Calculated properties

(010) La₄RuAu surface (C2/c), 12.7 Å thick
functional: PET-OMAD-S (machine-learned potential)
surface energy γ: 0.56 J/m²

PbMn₂I₆ (C2/m)
functional: r²SCAN+D3(BJ)
calculated widest gap in the density of states around E_F: 2.341 eV
calculated electronic gap between occupied and empty levels: 2.341 eV

Hf5MnFe4 (P4/mmm)
functional: TM
net magnetic moment μ: 0.03 μB per atom

YZr₂Zn (P4mm), v_Zr× (next to 1 Y, 4 Zn and 8 Zr), supercell size: 32 atoms, reference: pure elements
functional: r²SCAN+SOC
remark: doubtful: it includes the strain energy of another functional's geometry
E_form: 1.98 eV

CaYCu₂Ga₄ (Amm2)
functional: HSE06 hybrid DFT
DOS near E_F (about ±0.2 eV): 0.224 states/eV per atom

Nb₂Co₈NiAl (P3m1)
functional: DFT (PBEsol)
DOS near E_F (about ±0.4 eV): 1.371 states/eV per atom
spin polarization near the Fermi level: -11.07 %
largest single-site spin moment (m_max): 1.119 μ_B

SnGe₃STe₂Se (P1)
functional: HSEsol
calculated bandgap: 0.28 eV

SrTiO₃ (R3m)
functional: DFT (PBEsol)
remark: doubtful
hole conductivity effective mass (directional harmonic mean): 1.132 m_e

FeAl₆ (Cmcm)
functional: r2SCAN meta-GGA
unit-cell parameter a: 7.379 Å
lattice parameter b: 6.411 Å
unit-cell parameter c: 8.678 Å
experiment: a = 7.437 Å (diffraction, on the paper's own axes)

NiZn13 (C2/m), (110) surface, 12.0 Å film
functional: BEEF-vdW
DOS near E_F (about ±0.2 eV): 0.285 states/eV per atom

(112̄0) SrBeSbH surface (P3m1), 16.8 Å thick
functional: MS-PBEl
CBM depth below vacuum: 2.81 eV

CuAl5 (P4/mmm)
functional: r2SCAN meta-GGA
volume: 15.0 Å^3/atom

HfSeH2 (R3m), neutral H vacancy (site 1 of 2), 32-atom cell
functional: DFT (PBEsol)
remark: doubtful
net spin magnetization integrated over the cell: 0.110 μ_B
largest single-site spin moment (m_max): 0.007 μ_B

(112̄0) YbPt₂B surface (P6₂22), 8.9 Å thick
functional: DFT (PBEsol)
electron work function: 3.97 eV

(100) AgInSe₂ surface (Pna2₁), 3.7 Å thick
functional: r2SCAN meta-GGA
ionisation energy: 5.88 eV

Ag₂HgGeTe₄ (I4̄), Al_Hg, on 1 of 4 sublattice sites
functional: r2SCAN meta-GGA
substitution energy: -0.42 eV

Ga₅P₂As₂Sb (C2)
functional: HSE06 hybrid DFT
remark: doubtful: it includes the strain energy of another functional's geometry
formation enthalpy: -0.42 eV/atom

MgVO3 (Cmcm)
functional: DD-PBE0
calculated electronic gap between occupied and empty levels: 5.061 eV
largest single-site spin moment (m_max): 0.794 μ_B

TaTe₄I (P1̄), nanosheet, layer count 2
functional: r²SCAN+D3(BJ)
cleavage energy: 0.33 J/m²

AuIn₈Bi₂, film, in (100) orientation,, ca. 8 Å thick, in the ordered crystal's own setting, outermost In sites occupied by Sn
functional: HSE06 hybrid DFT
calculated bandgap: 0.00 eV

(010) Pb₅SSe₂Te₂ surface (I4mm), 9.3 Å thick
functional: HISS
CBM depth below vacuum: 3.63 eV

HfFeIr2Co2Ga2 (P-4m2), neutral Hf-on-Ir antisite, 32-atom cell
functional: PBEsol+DMFT
largest screened d-shell local moment in the paramagnetic phase: 2.402 μ_B
max. instantaneous d moment: 2.656 μ_B

InSb₃S₆ (Cmc2₁), nanosheet, 1-layer slab
functional: PET-OMat-S+D3(BJ) (machine-learned potential)
formation enthalpy: -0.23 eV/atom

Sc₂Te₃ (P2₁/m)
functional: MS1
remark: doubtful
conduction-band effective mass: 0.61 m_e